| compound | space group | observed | functional | volume at 300 K with vibrations by a learned potential [Å³ per atom] |
|---|---|---|---|---|
| CuLuBC | P4/nmm | - | a learned potential, at 300 K with vibrations, on a structure that the potential relaxed and DFT didn't | 12.02 |
| Zn12Lu | I4/mmm | - | a learned potential, at 300 K with vibrations, on a structure that the potential relaxed and DFT didn't | 15.62 |
| ZrAs | P63/mmc | - | a learned potential, at 300 K with vibrations, on a structure that the potential relaxed and DFT didn't | 20.19 |
| LiDy2Rh2Bi2 | P-4m2 | - | a learned potential, at 300 K with vibrations, on a structure that the potential relaxed and DFT didn't | 21.14 |
| Pb3CoZr5 | P63/mcm | - | a learned potential, at 300 K with vibrations, on a structure that the potential relaxed and DFT didn't | 21.38 |
| YGeB | I41md | - | a learned potential, at 300 K with vibrations, on a structure that the potential relaxed and DFT didn't | 15.69 |
| T′-CuSm2O4 | I4/mmm | - | a learned potential, at 300 K with vibrations, on a structure that the potential relaxed and DFT didn't | 12.96 |
| skutterudite NiP3 | - | volume = 14.92 Å³/atom (diffraction) | a learned potential, at 300 K with vibrations, on a structure that the potential relaxed and DFT didn't | 14.85 |
| Ni3InAs | P-6m2 | - | a learned potential, at 300 K with vibrations, on a structure that the potential relaxed and DFT didn't | 14.24 |
| SnAg2Y2 | P4/mbm | - | a learned potential, at 300 K with vibrations, on a structure that the potential relaxed and DFT didn't | 23.47 |
| Pd3La2Ge5 | Ibam | - | a learned potential, at 300 K with vibrations, on a structure that the potential relaxed and DFT didn't | 19.28 |
| Pd3Ca2Ge4 | Cmcm | - | a learned potential, at 300 K with vibrations, on a structure that the potential relaxed and DFT didn't | 19.31 |